First-principles data

Task: estimate the r²SCAN+U+rVV10 result for Rb2MnCl4 (I4/mmm).
Answer: largest phonon frequency in the Brillouin zone 297 1/cm, maximum ω_LO(Γ) 294 1/cm, centroid of the phonon DOS 122 1/cm, Debye temperature Θ_D based on the mean phonon frequency ⟨ω⟩ 234 K, largest phonon band gap 0 1/cm and energy of zero-point lattice vibrations 22.7 meV/atom

Q: What does r²SCAN+U and HSE06 give for heterosite FePO4?
A: The maximum polar LO phonon wavenumber is 1242 1/cm.

In the lab, CsNiCl3 (P63/mmc) shows a refractive index of 1.711 (at 589 nm, in the basal plane, grain immersion in white light).
Task: estimate the HSE06 result for CsNiCl3 (P63/mmc).
Answer: ε_∞ 3.04, index of refraction 1.74, linear birefringence 0.082, reflectivity below the band gap 0.073 and electronic contribution to the polarizability 12.5 Å³ per formula unit

Task: estimate the r²SCAN result for BaAg2S2 (P-3m1).
Answer: 1D u_rms(Ag) at 0 K 0.054 Å, 1D u_rms(Ba) at 0 K 0.039 Å and 1D u_rms(S) at 0 K 0.054 Å

Q: What does r²SCAN+rVV10 give for TlCl (Cmcm)?
A: The isochoric specific heat capacity (298 K) is 0.205 J/g·K.

Task: estimate the r²SCAN+U result for Ca2Mn3O8 (C2/m).
Answer: thermal expansion coefficient along the a axis at 300 K 7.6 10⁻⁶/K, coefficient of linear thermal expansion (CLTE) parallel to b at 300 K 8.0 10⁻⁶/K and linear thermal expansion coefficient along the c axis at 300 K 5.7 10⁻⁶/K

Task: estimate the r²SCAN result for Ca3TaO6 (R-3) (remark: has imaginary modes).
Answer: min. phonon freq. (imag. as negative) -23 1/cm

Task: estimate the r²SCAN result for BaSrAg2Se2F2 (P4mm).
Answer: ε_∞ 5.11, ε_0 − ε_∞ 9.49, index of refraction 2.26, linear birefringence 0.269, reflectivity below the band gap 0.149 and electronic contribution to the polarizability 23.5 Å³ per formula unit

Q: What does r²SCAN with spin–orbit coupling give for p-type carriers in NaPdPS4 (I4/mcm) (remark: The undoped crystal's own electrons and holes change the coefficient by 10 μV/K or more up to 10¹⁸ per cm³ at 900 K, and the second set's often at heavier doping and lower temperature too. Those values hang on the gap, and on giving electrons and holes the same relaxation time. r2SCAN usually makes a gap too narrow. HSE06 gives these bands a gap of 2.25 eV)?
A: The S at carrier concentration 1e+18 cm⁻³ and T = 300 K is 552 μV K⁻¹, the S at carrier concentration 1e+19 cm⁻³ and T = 300 K is 355 μV K⁻¹, the S at carrier concentration 1e+20 cm⁻³ and T = 300 K is 174 μV K⁻¹ and the S at carrier concentration 1e+21 cm⁻³ and T = 300 K is 59 μV K⁻¹.

Q: What does HSE06 with spin–orbit coupling give for p-type carriers in MoO2F2 (Pmc21)?
A: The S at carrier concentration 1e+18 cm⁻³ and T = 300 K is 636 μV K⁻¹, the S at carrier concentration 1e+19 cm⁻³ and T = 300 K is 438 μV K⁻¹, the S at carrier concentration 1e+20 cm⁻³ and T = 300 K is 239 μV K⁻¹ and the S at carrier concentration 1e+21 cm⁻³ and T = 300 K is 56 μV K⁻¹.

Q: What does HSE06 with spin–orbit coupling give for MgGeAs2 (I-42d)?
A: The Seebeck coefficient at zero doping and 900 K with 1/τ(E) ∝ DOS(E) is -793 μV K⁻¹.

Task: estimate the HSE06 with spin–orbit coupling result for p-type carriers in PbP7 (P21/c).
Answer: S at carrier concentration 1e+18 cm⁻³ and T = 300 K 454 μV K⁻¹, S at carrier concentration 1e+19 cm⁻³ and T = 300 K 264 μV K⁻¹, S at carrier concentration 1e+20 cm⁻³ and T = 300 K 109 μV K⁻¹ and S at carrier concentration 1e+21 cm⁻³ and T = 300 K 16 μV K⁻¹

Task: estimate the r²SCAN result for Na2Cu2Si4O11 (P-1).
Answer: 1D u_rms(Na) at 298 K 0.130 Å, 1D u_rms(Cu) at 298 K 0.084 Å, 1D u_rms(Si) at 298 K 0.078 Å and 1D u_rms(O) at 298 K 0.106 Å

Task: estimate the r²SCAN result for monoclinic GdNbO4.
Answer: thermal expansion coefficient along the a axis at 300 K 37.0 10⁻⁶/K, coefficient of linear thermal expansion (CLTE) parallel to b at 300 K 13.0 10⁻⁶/K and linear thermal expansion coefficient along the c axis at 300 K 21.0 10⁻⁶/K

Task: estimate the r²SCAN+U result for AgNiFeF6 (P-31c) (remark: without LO-TO splitting).
Answer: top zone-centre optical mode 520 1/cm

Q: What does r²SCAN+U give for spinel CoCr2O4 (Fd-3m) (at 600 K)?
A: The lattice heat conductivity is 23 W m⁻¹ K⁻¹, the lattice contribution to thermal conductivity in the isotopically pure limit is 23 W m⁻¹ K⁻¹, the lattice thermal conductivity including grain-boundary scattering (100 nm grains) is 12 W m⁻¹ K⁻¹, the lattice contribution to the thermal diffusivity is 6.2 mm²/s, the C_V/V is 3.65 MJ/(m³ K) and the heat-capacity-weighted anharmonic phonon linewidth as a percentage of frequency is 1.1.

Q: What does r²SCAN give for InAl(BO3)2 (R-3)?
A: The average frequency weighted by the In partial VDOS is 169 1/cm, the average frequency weighted by the Al partial VDOS is 408 1/cm, the average frequency weighted by the B partial VDOS is 915 1/cm and the average frequency weighted by the O partial VDOS is 550 1/cm.

Q: What does r²SCAN give for ZnGaON (Pmc21)?
A: The rms displacement of Zn along the a axis at 298 K is 0.081 Å, the rms vibrational amplitude of Zn in the b direction at 298 K is 0.074 Å, the rms vibrational amplitude of zinc in the c direction at 298 K is 0.076 Å, the rms displacement of Ga along the a axis at 298 K is 0.062 Å, the rms vibrational amplitude of Ga in the b direction at 298 K is 0.067 Å and the rms vibrational amplitude of gallium in the c direction at 298 K is 0.067 Å.

Q: What does r²SCAN with spin–orbit coupling give for n-type carriers in FeB-type HfSi (Pnma) (remark: The undoped crystal's own electrons and holes change the coefficient by 10 μV/K or more up to 10²¹ per cm³ at 300 K, up to 10²¹ at 600 K and up to 10²¹ at 900 K, and the second set's often at heavier doping and lower temperature too. Those values hang on the overlap, and on giving electrons and holes the same relaxation time. HSE06 gives these bands no gap)?
A: The S at carrier concentration 1e+18 cm⁻³ and T = 300 K is -19 μV K⁻¹, the S at carrier concentration 1e+19 cm⁻³ and T = 300 K is -19 μV K⁻¹, the S at carrier concentration 1e+20 cm⁻³ and T = 300 K is -20 μV K⁻¹ and the S at carrier concentration 1e+21 cm⁻³ and T = 300 K is -20 μV K⁻¹.

Task: estimate the r²SCAN+U result for Ba2CoO4 (P21/c).
Answer: total magnetic moment per atom 0.00 Bohr magnetons per atom

Q: What does r²SCAN+rVV10 give for Sr4P2Se (Fd-3m) (300 K)?
A: The lattice heat conductivity is 3.4 W m⁻¹ K⁻¹, the lattice contribution to thermal conductivity in the isotopically pure limit is 3.4 W m⁻¹ K⁻¹, the lattice thermal conductivity including grain-boundary scattering (100 nm grains) is 2.2 W m⁻¹ K⁻¹, the lattice contribution to the thermal diffusivity is 3.1 mm²/s, the C_V/V is 1.08 MJ/(m³ K) and the heat-capacity-weighted anharmonic phonon linewidth as a percentage of frequency is 1.3.

Task: estimate the r²SCAN+rVV10 result for GeAsP (P21).
Answer: largest phonon frequency in the Brillouin zone 376 1/cm, maximum ω_LO(Γ) 376 1/cm, centroid of the phonon DOS 214 1/cm, Debye temperature Θ_D based on the mean phonon frequency ⟨ω⟩ 411 K, largest phonon band gap 26 1/cm and energy of zero-point lattice vibrations 39.9 meV/atom

Q: What does HSE06 with spin–orbit coupling give for p-type carriers in Ru2As3P (Pm)?
A: The peak thermoelectric power factor per relaxation time at 300 K is 19 ×10¹⁰ W/(m K² s), the peak thermoelectric power factor per relaxation time at 600 K is 60 ×10¹⁰ W/(m K² s) and the peak thermoelectric power factor per relaxation time at 900 K is 100 ×10¹⁰ W/(m K² s).

Q: What does r²SCAN give for AgGaAl4S8 (P-42m) (300 K)?
A: The cubic anharmonicity of the forces at classical thermal amplitudes as a percentage of the harmonic term is 17, the percentage contribution of four-phonon processes to the scattering of heat-carrying phonons is 14 and the coherence contribution to lattice thermal conductivity in percent is 6.